First-principles data

crystal, symmetry, system, functional, result, experiment
PtMoSe4, -, freestanding sheet, MS2, calculated energy gap 0.00 eV, -
ThCN, "C2/m, no. 12", "+2% (100) biaxial strain, out-of-plane dimension fixed", r²SCAN, mean nearest-neighbour distance 1.994 Å; minimum first-shell distance around C 1.255 Å; distance from carbon to the furthest atom in its first coordination sphere 1.255 Å, -
Pb2Si3C3Sn2, "R3m, no. 160", -, LDA, volume per atom 17.7 Å³ per atom, -
ScTi3C4, "Cmmm, no. 65", +1.5% biaxial strain parallel to (010), PBE, density of states within about 0.2 eV of the Fermi energy 0.277 states/eV per atom; elastic strain energy 7.249 meV atom⁻¹; mean in-plane stress (negative in compression) 6.903 GPa, -
CuH4NiO4, "P-1, no. 2", -, rVV10, polycrystalline shear modulus in the Voigt-Reuss-Hill approximation 28.21 GPa; isotropic Young's modulus in the Voigt–Reuss–Hill (VRH) scheme 72.53 GPa; maximum local spin moment 1.607 μ_B; VRH Poisson's ratio 0.286, -
Cu, Im-3m, -, rev-vdW-DF2, volume per atom 11.8 Å³ per atom, Cu (Fm-3m): volume 11.83 Å³/atom (diffraction)
ZrTaC2, "R-3m, no. 166", under uniaxial strain of +1% in the [0001] direction, PBEsol, a 3.200 Å; c-axis length 15.96 Å; density 10.43 g/cm³; mean nearest-neighbour distance 2.256 Å; minimum first-shell distance around Ta 2.234 Å; distance from tantalum to the furthest atom in its first coordination sphere 2.234 Å, -
PbAs2S4, "Pnma, no. 62", -, PET-OMat-S (machine-learned potential), volume per atom 23.8 Å³ per atom, volume 23.16 Å³/atom (diffraction)